First-principles data

PbSn [R3̄m], uniaxial strain ∥ [11̄00]: -1%; SOGGA; electronic density of states near the Fermi level (within about 0.2 eV) 0.193 states/eV per atom
Ca₃Ag₂Zn [Cmmm]; PET-MAD-S 1.6 (machine-learned potential); ΔEf -0.27 eV/atom
In4Ga3P3As4 [R3m], +1.5% uniaxial strain along [0001]; HSE; cell volume per atom 25.1 Å3/atom
Sn₃Pb₃Si₄Ge₂ [Cm]; r²SCAN; mean separation ⟨d⟩ between tin and its 4 closest neighbors 2.720 Å; mean separation ⟨d⟩ between lead and its 4 closest neighbors 2.768 Å
IrNi [P4/mmm]; WC; electronic density of states near the Fermi level (within about 0.2 eV) 1.116 states/eV per atom; ⟨vF⟩ 4.029 10⁵ m/s
MoPt2-type VNi₂, -1.6% isotropic strain within the (010) plane; MACE-MPA-0 (machine-learned potential); softest optical mode frequency at q = 0 (negative if unstable) 147.8 1/cm
SrAg₂PbCl₆ [R3̄]; AM05 (remark: doubtful: it includes the strain energy of another functional's geometry); ΔEf -1.19 eV/atom
W₂MoCr [Fm3̄m]; PET-OMAD-S (machine-learned potential); polycrystalline longitudinal sound velocity 5.285 km s⁻¹; shear sound speed (polycrystalline) 2.646 km s⁻¹; Debye temperature (elastic) 362.1 K
TaNb2Pd6Al3 [Cmmm]; DFT-LDA (remark: doubtful: it includes the strain energy of another functional's geometry); NbPd₂Al–TaPd₂Al mixing energy (P4/mmm endmembers as reference) -0.715 meV per atom
As2SSe2 [R-3m]; N12 (remark: doubtful); directional harmonic mean hole mass ⟨1/mh*⟩⁻¹ 0.388 mₑ
CaCoS2O8 [C2/m]; r²SCAN; ΔEf -1.89 eV/atom
NbRh₂Al₃ [P4/mmm], -1% isotropic strain within the (001) plane; OFR2; electronic density of states near the Fermi level (within about 0.2 eV) 0.372 states/eV per atom; energy relative to the unstrained structure 2.804 meV per atom; mean in-plane normal stress in the tension-positive convention -3.038 GPa
P₂Te₅ [Fdd2]; r²SCAN (remark: doubtful: it relaxed to a cell whose proportions differ from the given one's by over 8%; without LO-TO splitting); highest Γ-point phonon frequency 331 1/cm
Ga₄NAs₃ [Pmm2], using the Ga₄NP₃ cell parameters; r²SCAN (remark: without LO-TO splitting); highest Γ-point phonon frequency 597 1/cm
BaLaZn₂Si₂ [P3̄m1], +2% isotropic strain within the (0001) plane; HSE; computed band gap 0.00 eV
Ba₄MgZn₃Al₂ [Cm]; GGA-PBEsol; ΔEf -0.17 eV/atom
NbCu [P4/mmm]; GGA-PBEsol; softest optical mode frequency at q = 0 (negative if unstable) 181.4 1/cm; phonon contribution to the basal-plane electrical resistivity at 300 K 10.64 μΩ·cm; c-axis resistivity due to electron-phonon scattering at 300 K 22.52 μΩ·cm; electron-phonon mass enhancement parameter λ 0.648; conduction-electron mean free path at 300 K 4.886 nm
Hf₃Pt₂ [P3̄m1]; r²SCAN; density 14.61 g/cc; mean distance to the closest neighbouring atom 2.737 Å; lattice parameter along the a axis 4.507 Å; length of lattice vector c 5.982 Å; first-shell ⟨d⟩ at the Hf site 3.032 Å
CdZnS₂ [P4̄m2], uniaxial strain ∥ [001]: -0.8%; DSH; computed minimum vertical band gap 2.989 eV
LiInSSe [I2₁2₁2₁]; optB88-vdW; directional harmonic mean hole mass ⟨1/mh*⟩⁻¹ 0.494 mₑ
Cu3Au-type Pt₃Cd, -0.8% isotropic strain within the (001) plane; DFT-LDA; cell volume per atom 15.3 Å3/atom
LiZn₂AlSe₄ [I4̄]; DFT-LDA; ΔEf -0.86 eV/atom
BaCuIn₅ [P4/mmm]; HSE (remark: doubtful: the k-mesh, or the interpolation on it, may be too coarse); electronic density of states near the Fermi level (within about 0.2 eV) 0.426 states/eV per atom
La4NiPt3Si4 [C2], at 1.5 GPa; r²SCAN; cell volume per atom 21.5 Å3/atom
AuGaSe2 [I-42m]; TASK; electron effective mass 0.53 mₑ
V₃AlC₂ [P6₃/mmc]; GGA-PBEsol; computed band gap 0.00 eV
LuN [F-43m]; r2SCANh; cell volume per atom 16.9 Å3/atom [experiment: LuN (Fm-3m): volume = 13.53 Å³/atom (diffraction)]
Cu4SnPbSe6 [Cm]; r²SCAN; ΔEf -0.31 eV/atom
Sn₂Pb₃Si₃ [Amm2]; DFT-LDA; electronic density of states near the Fermi level (within about 0.4 eV) 0.141 states/eV per atom; G_VRH 27.73 GPa; polycrystalline Young's modulus (Hill) 70.50 GPa; largest normal-mode wavenumber at the simulation cell's Brillouin-zone center 386.7 1/cm; νH 0.271; polycrystalline longitudinal sound velocity 3.603 km s⁻¹
A15 niobium-germanium [Pm3̄n], +1.5% strain along the [110] axis, no transverse cell relaxation; r²SCAN; computed band gap 0.00 eV [experiment: unstrained Nb3Ge (Pm-3n): band gap = 0 eV (a metal, no gap)]
Ga₂Al₂P₃Sb [C2], under an applied pressure of 3 GPa; GGA-PBEsol (remark: without LO-TO splitting); highest Γ-point phonon frequency 454 1/cm
Cu₂CdSiSe₂Te₂ [C2]; DFT-LDA; electron effective mass 0.06 mₑ